DFT results

At the GGA-PBEsol level, PbAgPtMn in P4̄3m shows a calculated band-gap energy of 0.00 eV.
At the DFT-LDA level, FeBN₂ in P6̄m2 shows a density of states within about 0.2 eV of the Fermi energy of 0.452 states/eV per atom and an average Fermi velocity of 3.058 10⁵ m/s.
According to PET-OMat-S (machine-learned potential), Li2HgPb in P63/mmc has a bulk elastic modulus of 22 GPa.
According to SCAN, MoHfN₂ in P6̄m2 has a volume of 10.6 Å^3/atom.
According to r²SCAN, a 2D sheet of Sb₂Se₂Te (biaxial in-plane strain ε = -3%) has a calculated band-gap energy of 1.16 eV.
At the BLYP level, RhO₂ in I4₁/amd shows a density of states within about 0.2 eV of the Fermi energy of 0.835 states/eV per atom and a ΔE relative to the rutile structure of 172.3 meV atom⁻¹.
At the PET-OMat-S (machine-learned potential) level, WO₃ in Pm3̄m ((001) plane strained biaxially by +2.4%, remaining dimensions unchanged) (remark: without LO-TO splitting) shows a highest-frequency Γ mode without LO–TO splitting of 588 1/cm.
At the DFT-LDA level, LiNaSe in F4̄3m ((001) plane strained biaxially by -2.25%, remaining dimensions unchanged) shows a hole effective mass m_h* harmonically averaged over directions of 0.646 mₑ, a strain energy of 5.530 meV atom⁻¹ and an average in-plane normal stress (+ tensile, − compressive) of -1.901 GPa.
According to SevenNet-0+D3(BJ) (machine-learned potential), ordered InOCl₀.₅Br₀.₅ in Pmm2 has a volume of 21.0 Å^3/atom.
At the SevenNet-l3i5 (machine-learned potential) level, Al₂GaScO₆ in R32 (ordered, space group R32, 75% unlike pairs) shows a bulk elastic modulus of 208 GPa.
According to GW (G0W0 from PBEsol), GaN has a calculated smallest valence-to-conduction band gap at the same k-point of 3.155 eV. As measured, GaN (P63mc) has a band gap of 3.4 eV (2H).
According to r²SCAN, Ge₁₁C in P3m1 (+0.8% (0001) biaxial strain) has a density of states within about 0.4 eV of the Fermi energy of 0.071 states/eV per atom, a strain energy of 1.457 meV atom⁻¹ and an average in-plane normal stress (+ tensile, − compressive) of 1.420 GPa.
According to WC, ordered KBr₀.₇₅Cl₀.₂₅ in Im3̄m has a hole effective mass m_h* harmonically averaged over directions of 1.026 mₑ.
According to GGA-PBE, Ag₂YTm in Fm3̄m (-1.5% (111) biaxial strain) has a density of states within about 0.2 eV of the Fermi energy of 2.339 states/eV per atom, an average Fermi velocity of 1.583 10⁵ m/s, a spin polarisation near the Fermi level of -72.83 %, a largest local magnetic moment (spin contribution) of 1.329 μB, a strain energy of 3.999 meV atom⁻¹ and an average in-plane normal stress (+ tensile, − compressive) of -1.766 GPa.
At the GGA-PBE level, ordered Hf₀.₅Zr₀.₅O₂ in P4̄m2 ((110) plane strained biaxially by +1.6%, remaining dimensions unchanged) shows a strain energy of 6.651 meV atom⁻¹ and an average in-plane normal stress (+ tensile, − compressive) of 5.869 GPa.
According to GGA-PBEsol, CrBaSb₂ in I4/mmm (uniaxial [001] strain of -1.6%) has an average lateral strain of 0.620 %.
According to GGA-PBE, ordered Sn₀.₂₅Ge₀.₂₅Si₀.₅O₂ in Pm (-2% (010) biaxial strain) has a calculated smallest valence-to-conduction band gap at the same k-point of 2.289 eV.
At the PET-OMat-S (machine-learned potential) level, W6NiZn in Pm-3 shows a bulk elastic modulus of 252 GPa.
At the GGA-PBE level, SnNi₂Li in Fm3̄m shows a density of states within about 0.2 eV of the Fermi energy of 0.636 states/eV per atom, an average Fermi velocity of 5.216 10⁵ m/s, a Hill-averaged shear modulus G_H of 26.36 GPa, a Young's modulus (Voigt–Reuss–Hill average) of 73.25 GPa, a C11 of 115.5 GPa and a C12 of 108.0 GPa.
At the PBE+D3(BJ) level, AgAu2Bi in F-43m (on the lattice of AgAu2Sn) shows a density of states within about 0.2 eV of the Fermi energy of 0.388 states/eV per atom and an average Fermi velocity of 9.967 10⁵ m/s.
According to revPBE+U, AlCuO₂ in R3m has a volume of 12.0 Å^3/atom. When AlCuO2 (R-3m) is measured, the volume is 10.04 Å³/atom (diffraction).
According to GGA-PBE, ordered KI₀.₅Br₀.₅ in P4/mmm has a lowest zone-center optical phonon frequency (negative if imaginary) of 26.60 1/cm.
According to GGA-PBEsol, Ni₂TiSb in P6₃/mmc (lattice fixed to that of HfNi₂Sb) has a mean nearest-neighbour (NN) spacing of 2.548 Å and an average nearest-neighbor distance at the 14-coordinate Ti site of 2.913 Å.
At the GGA-PBEsol level, a 2D sheet of GeSb₂STe₃ (in-plane uniaxial ε = +3%, ⊥ shortest lattice translation) (remark: doubtful) shows an E_vac − E_CBM of 4.73 eV.
According to SevenNet-l3i5 (machine-learned potential), BiFeRu₂ in Fm3̄m has a lowest zone-center optical phonon frequency (negative if imaginary) of 74.45 1/cm.
At the PBE+U level, CrVSr₂O₅ in Ima2 shows a net magnetization of 0.56 Bohr magnetons per atom.
According to GGA-PBEsol, ScTaH2 in Pmmm has a formation energy of -0.41 eV per atom.
According to GGA-PBEsol, Zr₅Hf₂N₇ in C2/m ((010) plane strained biaxially by +2.4%, remaining dimensions unchanged) has a mean nearest-neighbour (NN) spacing of 2.279 Å, a shortest N–X distance (X in the first shell) of 2.252 Å and a maximum first-shell bond length around nitrogen of 2.365 Å.
According to GGA-PBE, B₂AsSb in P4̄m2 (-1% (001) biaxial strain) has a unit cell dimension a of 3.525 Å, a c lattice constant of 5.085 Å, a calculated density of 5.736 g cm⁻³, a mean nearest-neighbour (NN) spacing of 2.145 Å, a shortest Sb–X distance (X in the first shell) of 2.236 Å and a maximum first-shell bond length around antimony of 2.236 Å.
According to GGA-PBE, GeFe2O4 in Fd-3m (spins ferromagnetic) has a net magnetization of 1.15 Bohr magnetons per atom.
According to GGA-PBE, ZrN in P6₃/mmc (+1.5% (101̄0) biaxial strain) has a volume of 12.4 Å^3/atom. Experiment gives unstrained ZrN (Fm-3m) a volume of 11.99 Å³/atom (diffraction).
According to revPBE, SnSi3C4 in Amm2 has a formation energy of 0.10 eV per atom.